compound  symmetry  system  experimental value  theory  remark  result
magnesium aluminum oxide spinel  Fd-3m  temperature: 300  thermal conductivity 14.6 W/(m K) (spinel, 298 K)  r2SCAN  -  lattice thermal conductivity in its best direction at 300 K by the Boltzmann equation in r2SCAN 35.79 W/(m K); mean lattice thermal conductivity with one isotope of each element at 300 K by the Boltzmann equation in r2SCAN 36.24 W/(m K); share of the heat-carrying phonons' scattering that is by four-phonon collisions at 300 K by the Boltzmann equation in r2SCAN 2.7 %; free path beyond which half of the heat is carried at 300 K by the Boltzmann equation in r2SCAN 87.1 nm; lattice thermal conductivity along a at 300 K by the Boltzmann equation in r2SCAN 35.79 W/(m K); lattice thermal conductivity along b at 300 K by the Boltzmann equation in r2SCAN 35.79 W/(m K)
orthorhombic Rb20Ge5O4  I222  -  -  r2SCAN  -  volume 60.8 Å³ per atom
NaRhGeO4  Pmmn  -  -  Boltzmann equation in r²SCAN  -  share of the lattice thermal conductivity that is tunnelling between modes at 300 K by the Boltzmann equation in r2SCAN 4.34 %; ratio of the lattice thermal conductivity in r2SCAN at 300 K in the best direction to that in the worst 7.2; lattice thermal conductivity in r2SCAN at 300 K in the worst direction 2.17 W/(m K); mean width of the phonons, as a share of their frequency, in r2SCAN at 300 K 1.5 %; mean lattice thermal conductivity at 300 K by the Boltzmann equation in r2SCAN 10.54 W/(m K)
BeSiS3  Pmna  (210) surface  -  r2SCAN  -  ionization potential 6.45 eV
trigonal Mn2Sb2O7 (manganese pyroantimonate)  P3_1  -  -  r²SCAN+U  the magnetic order is undecided  largest atomic moment 4.31 μB; magnetisation 0.00 T; lead of parallel spins over the best other order -8 meV per magnetic atom
XeF2  I4/mmm  -  -  r²SCAN+rVV10  -  shear modulus 11 GPa; Young's modulus 26 GPa
orthorhombic Ca2SnO4 (dicalcium stannate)  Pbam  -  -  HSE06  -  lattice thermal conductivity along a at 300 K by the Boltzmann equation in HSE06 7.97 W/(m K); lattice thermal conductivity along b at 300 K by the Boltzmann equation in HSE06 8.21 W/(m K); lattice thermal conductivity along c at 300 K by the Boltzmann equation in HSE06 15.85 W/(m K); free path beyond which half of the heat is carried at 300 K by the Boltzmann equation in HSE06 30.9 nm; mean lattice thermal conductivity with one isotope of each element at 300 K by the Boltzmann equation in HSE06 10.83 W/(m K); share of the heat-carrying phonons' scattering that is by four-phonon collisions at 300 K by the Boltzmann equation in HSE06 6.0 %
hexagonal Mo4BS8Cl3  P-6  -  -  r²SCAN+rVV10  -  net magnetic moment 0.00 μB per atom
orthorhombic TcBr3 (technetium(III) bromide)  Pmmn  -  -  r²SCAN+rVV10  -  density 5.14 g/cm³; energy above competing phases 31 meV/atom; cohesive energy 3.27 eV/atom
rhombohedral Pt6SbAsTe2  R3m  -  -  r2SCAN  -  bulk modulus 61 GPa
tetragonal HgAl2SnAs4  I-4  temperature: 300, grain: 50  -  Boltzmann equation in PET-MAD, on a structure that the potential relaxed and DFT didn't  -  mean lattice thermal conductivity at 300 K by the Boltzmann equation in a learned potential 5.63 W/(m K); lattice thermal conductivity in its best direction at 300 K by the Boltzmann equation in a learned potential 6.01 W/(m K); lattice thermal conductivity in its worst direction at 300 K by the Boltzmann equation in a learned potential 4.85 W/(m K); ratio of the best direction's lattice thermal conductivity to the worst's at 300 K by the Boltzmann equation in a learned potential 1.24; mean lattice thermal conductivity with one isotope of each element at 300 K by the Boltzmann equation in a learned potential 5.72 W/(m K); mean width of the phonons, as a share of their frequency, at 300 K by the Boltzmann equation in a learned potential 0.87 %
rhombohedral Rh4AgIn5  R-3m  -  -  Meep, on r²SCAN  -  contrast of the mask's dense lines 96.3 %; mask's difference in best focus between two pitches 6.0 nm
monoclinic Rb2Si2O5 (rubidium disilicate)  P2_1/c  -  -  r2SCAN  -  net magnetic moment 0.00 μB per atom
orthorhombic SrGa2O4 (strontium gallate)  Pnma  -  -  r2SCAN  -  net magnetic moment 0.00 μB per atom
orthorhombic SrPbNdCoTi2O9  Ima2  -  -  r²SCAN+rVV10  -  formation energy -2.89 eV per atom
CaH2  P42/mnm  (210) surface  -  r2SCAN  -  surface energy 0.43 J/m²
tetragonal RbO2 (rubidium hyperoxide)  I4/mmm  -  volume 21.23 Å³/atom (diffraction)  r²SCAN+rVV10  -  volume 19.3 Å³ per atom
cubic Mg2RhSb  F-43m  -  -  r2SCAN  -  formation energy -0.28 eV per atom
Ba2AgP  Fm-3m  -  -  r²SCAN+rVV10  -  volume 30.5 Å³ per atom
cubic Gd3PSe3  Pm-3m  -  -  HSE06  -  calculated least direct gap 0.89 eV
Al2GeO5  Imm2  -  -  r2SCAN  -  net magnetic moment 0.00 μB per atom
orthorhombic InSn2Te2Se  Imm2  (0 1 0) facet  -  r2SCAN  -  surface energy 0.19 J/m²
monoclinic AlWO4  C2/m  temperature: 300  -  Boltzmann equation in r²SCAN  -  mean lattice thermal conductivity at 300 K by the Boltzmann equation in r2SCAN 33.20 W/(m K); lattice thermal conductivity in its worst direction at 300 K by the Boltzmann equation in r2SCAN 19.61 W/(m K); ratio of the best direction's lattice thermal conductivity to the worst's at 300 K by the Boltzmann equation in r2SCAN 2.34; mean width of the phonons, as a share of their frequency, at 300 K by the Boltzmann equation in r2SCAN 0.86 %; share of the lattice thermal conductivity that is tunnelling between modes at 300 K by the Boltzmann equation in r2SCAN 1.39 %
CsK2Fe8Te8  Immm  -  -  r2SCAN  -  lead of the lowest order, collinear or not, over parallel spins 111 meV per magnetic atom
orthorhombic IrGe2  Cmce  -  -  r²SCAN+rVV10  -  net magnetic moment 0.00 μB per atom
monoclinic Sr8Ga2O  C2/m  -  -  Meep, on r²SCAN+rVV10  -  wire-grid extinction ratio at 248 nm 9.4 dB; wire-grid transmittance at 248 nm 37 %
YZr2N3  P4/nmm  spin-orbit: if heavy  -  r2SCAN  -  logarithmic mean energy of the phonons that couple in r2SCAN, with any correction for spin-orbit coupling 26.4 meV; London penetration depth without defects 44 nm; coherence length without defects in r2SCAN, with any correction for spin-orbit coupling 51 nm; spread of the superconducting gap over the Fermi surface in r2SCAN, with any correction for spin-orbit coupling 74 %; product of λ and the phonons' mean square energy in r2SCAN, with any correction for spin-orbit coupling 1023 meV²
orthorhombic Sc2Ti3N4  Immm  -  -  r2SCAN  -  volume 11.3 Å³ per atom
rhombohedral CdBrCl  R3m  (0001) facet  -  r²SCAN+rVV10  -  surface energy 0.11 J/m²
cubic LiCd3  Pm-3m  -  -  r²SCAN, from the optical spectrum  -  plasma energy of the free electrons 8.47 eV
trigonal InGeS3  P-31m  -  -  an optimally tuned hybrid with spin-orbit coupling  -  calculated band gap 2.16 eV
AgCuZnGaS4  I-4  -  -  r²SCAN+rVV10  -  net magnetic moment 0.00 μB per atom